Crystal, Symmetry, System, Functional, Atomic volume [A^3/atom], measured
tetragonal PuSn2, #141, -, r2SCAN meta-GGA, 26, -
tetragonal Pd5InAs, #123, -, GGA-PBEsol, 16, -
orthorhombic AgTe5, #63, -, r2SCAN+D4, 29, -
hexagonal PtGe, #194, -, r2SCAN meta-GGA, 17, PtGe (Pnma): volume 16.08 Å³/atom (diffraction)
Cu2SiTe2S, Cmc21, -, r2SCAN meta-GGA, 23, -
cubic HfRh3B, #221, -, GGA-PBEsol, 14, -
hexagonal LaNiIn, #189, -, r2SCAN meta-GGA, 22, -
tetragonal Hf2VTe2, #139, spin polarisation off, r2SCAN+rVV10, 23, -
hexagonal Ag7CuAl8O16, #187, -, HSE06 hybrid DFT, 11, -
LuAu2In, Fm-3m, -, r2SCAN meta-GGA, 20, volume 19.84 Å³/atom (diffraction)
Y4TeS2, R-3m, -, r2SCAN+rVV10, 25, -
trigonal Y3As2Te, #164, -, r2SCAN+rVV10, 26, -
hexagonal CeIr2B, #180, -, r2SCAN meta-GGA, 16, -
tetragonal SrLa2Te4, #122, -, r2SCAN+rVV10, 33, -
monoclinic Li2Sn2S3, #12, -, r2SCAN+rVV10, 21, -
brownmillerite Sr2In2O5, Ima2, -, r2SCANh, 15, volume 15.46 Å³/atom (diffraction)
monoclinic Zr4BN3, #12, spin polarisation off, r2SCAN meta-GGA, 13, -
orthorhombic Na2LiAlP2, #72, -, r2SCAN+rVV10, 19, Na2LiAlP2 (Cmce): volume 19.00 Å³/atom (diffraction)
trigonal Co28Al14Si28C, #143, spin polarisation off, r2SCAN meta-GGA, 12, -
orthorhombic HfNbB3, #63, -, r2SCAN meta-GGA, 10, -
cubic Dy4TcGa12, #229, -, r2SCAN meta-GGA, 18, -
triclinic LiSr7Al16Si16O64, #1, -, GGA-PBEsol, 14, -
Pd5BiSe, P4/mmm, -, r2SCAN meta-GGA, 17, -
NaZn2GaSe4, I-4, -, r2SCAN+rVV10, 24, -